Calculated properties

According to r2SCAN+rVV10, a film of MgO(100) on BaSb2O6(11-20) has a work of separation of 1.29 J/m^2, a minimum interfacial distance of 1.94 angstrom and an interfacial dipole of -1.97 eV.
According to r2SCAN+rVV10 with HSE06 band edges, the hexagonal Co(10-11)/trigonal Si3N4(10-10) interface (remark: this method failed a lab check: a barrier's change between two metals on one substrate) has an n-type Schottky barrier height of 4.19 eV and a p-type Schottky barrier height of 1.95 eV.
At the r2SCAN+rVV10 level, a film of cubic ZnS(110) on GdNbO4(010) shows a work of separation of 0.554 J/m^2, a minimum interfacial distance of 2.06 angstrom and an interfacial dipole of 0.756 eV.
At the r2SCAN+rVV10 level, P4/mmm TiAl(110) on P42/mnm GeO2(100) (remark: this method failed a lab check: work of separation) shows a work of separation of 3.76 J/m^2.
At the HSE06 + SOC level, the SiGe (96.875% Ge)–Si heterointerface grown on Ge(001) shows a conduction band discontinuity ΔEc (positive if higher in the second layer) of -0.767 eV, a valence band discontinuity ΔEv (positive if higher in the first layer) of 0.503 eV, a calculated band gap of the first layer of 0.733 eV and a calculated band gap of the second layer of 0.469 eV.
At the r2SCAN meta-GGA level, orthorhombic MgSiN2 shows a calculated density of 3.16 g cm⁻³, an E_hull (compound itself excluded from the hull) of -216 meV atom⁻¹ and a cohesive energy of the solid of 5.36 eV/atom. When it is measured, the density is 3140 kg/m³ (ceramic, 300 K).
At the r2SCAN meta-GGA level, Mg1 O1 Sc3 in P6_3/mmc shows an incompressibility of 85 GPa.
According to r2SCAN meta-GGA, K3Mo4O12 in Im-3m has a shear modulus μ of 133 GPa and a modulus of elasticity of 331 GPa.
At the r2SCAN+rVV10 level, Fm-3m Rh(111) on P63/mmc Pm(0001) shows a work of separation of 4.29 J/m^2, a minimum interfacial distance of 2.54 angstrom and a contact potential difference of 1.87 eV.
According to HSE06 + SOC, the In0.25Ga0.75As0.6875Sb0.3125–AlAsSb (87.5% Sb) heterointerface grown on InP(001) has a conduction band discontinuity ΔEc (positive if higher in the second layer) of 0.628 eV, a valence band discontinuity ΔEv (positive if higher in the first layer) of -0.000997 eV, a calculated band gap of the first layer of 0.550 eV and a calculated band gap of the second layer of 1.18 eV.
At the r2SCAN+rVV10 level, I4/mcm TiSb2(110) on P63mc AlN(11-20) (remark: this method failed a lab check: work of separation) shows a work of separation of 1.20 J/m^2.
At the r2SCAN+rVV10 with HSE06 band edges level, Fm-3m NaF(100) on I-42d CuPN2(101) shows a valence band discontinuity ΔEv (positive if higher in the film) of -3.09 eV and a conduction band discontinuity ΔEc (positive if higher in the film) of 2.46 eV.
According to r2SCAN+rVV10, PtTeS on ZrS2 has an adhesion energy of 14.3 meV/Å^2, a vertical distance between the layers of 3.26 angstrom and an interfacial dipole of 0.0348 eV.
According to r2SCAN meta-GGA, B8 C4 Sc1 Ti3 V4 W4 in Amm2 has an incompressibility of 287 GPa.
At the r2SCAN meta-GGA level, the (10-10) surface plane of Al1 Be1 Cu1 S7 Si2 in P3_1 (remark: may be polar) shows a surface energy per unit area of 0.45 J/m^2.
According to r2SCAN meta-GGA, Te4 Zr5 in I4/m has a cell volume per atom of 25.4 Å³/atom. Experiment gives it a volume of 24.74 Å³/atom (293 K, diffraction).
According to r2SCAN+rVV10 with HSE06 band edges, the MgF2(100)/MgSb2O6(100) interface has a valence band discontinuity ΔEv (positive if higher in the film) of -2.47 eV and a conduction band discontinuity ΔEc (positive if higher in the film) of 3.89 eV.
According to HSE06 + SOC, the CdSe–MgSe heterointerface grown on Zn0.125Cd0.875Se(001) has a conduction band discontinuity ΔEc (positive if higher in the second layer) of 1.28 eV, a valence band discontinuity ΔEv (positive if higher in the first layer) of 0.763 eV, a calculated band gap of the first layer of 1.37 eV and a calculated band gap of the second layer of 3.42 eV.
At the r2SCAN+rVV10 with HSE06 band edges level, the SnSe(100) [Pnma]/InP(110) interface shows a valence band discontinuity ΔEv (positive if higher in the film) of 0.313 eV and a conduction band discontinuity ΔEc (positive if higher in the film) of -0.0862 eV.
At the r2SCAN+rVV10 level, a film of Au(100) on Y2BiO2(001), lattice match 3 shows a work of separation of 3.05 J/m^2, a minimum interfacial distance of 2.86 angstrom and a contact potential difference of 1.04 eV.
According to r2SCAN+rVV10, a film of TiH2(101) on AlN(11-20) has a minimum interfacial distance of 1.70 angstrom and an interfacial dipole of 0.376 eV.
At the r2SCAN+rVV10 level, a film of ScS(100) on ScSe(100) shows a work of separation of 0.553 J/m^2, a minimum interfacial distance of 2.85 angstrom and a contact potential difference of -0.210 eV.
According to HSE06 + SOC, Zn0.0625Cd0.9375Te/MgTe on CdTe(001) has a conduction band discontinuity ΔEc (positive if higher in the second layer) of 0.980 eV, a valence band discontinuity ΔEv (positive if higher in the first layer) of 0.686 eV, a calculated band gap of the first layer of 1.27 eV and a calculated band gap of the second layer of 2.93 eV.
At the r2SCAN+rVV10 level, I4/mcm TiSb2(101) on Fm-3m Na2Te(110) (remark: this method failed a lab check: work of separation) shows a work of separation of 0.667 J/m^2.
According to r2SCAN meta-GGA, HfNi4Be2Si2 in P4/mmm has a total magnetic moment per atom of 0.00 μ_B/atom.
According to r2SCAN meta-GGA, the interface between Ga and Cd2SeTe(001) has an interface energy per unit area of 0.353 J/m^2.
At the r2SCAN+rVV10 level, a film of ZrN(100) on Hf(10-10) shows a work of separation of 3.34 J/m^2, a minimum interfacial distance of 2.22 angstrom and a contact potential difference of -1.76 eV.
At the r2SCAN+rVV10 level, a film of KBr(110) on IrP3(110) shows a work of separation of 0.729 J/m^2, a minimum interfacial distance of 2.54 angstrom and an interfacial dipole of -1.62 eV.
At the r2SCAN+rVV10 with HSE06 band edges level, the AlSb(110)/LuNiSb(110) interface shows a valence band discontinuity ΔEv (positive if higher in the film) of -1.02 eV and a conduction band discontinuity ΔEc (positive if higher in the film) of 0.192 eV.
At the r2SCAN+rVV10 level, Pm-3m TmAu(100) on P42/mnm TiO2(100) (remark: this method failed a lab check: work of separation) shows a work of separation of 2.76 J/m^2.
At the r2SCAN+rVV10 level, Ba5 Br1 Sb3 in P6_3/mcm shows an incompressibility of 32 GPa.
At the r2SCAN+rVV10 level, a film of SrTiO3(110) on KErS2(10-14) shows a work of separation of 0.821 J/m^2, a minimum interfacial distance of 2.18 angstrom and an interfacial dipole of -0.421 eV.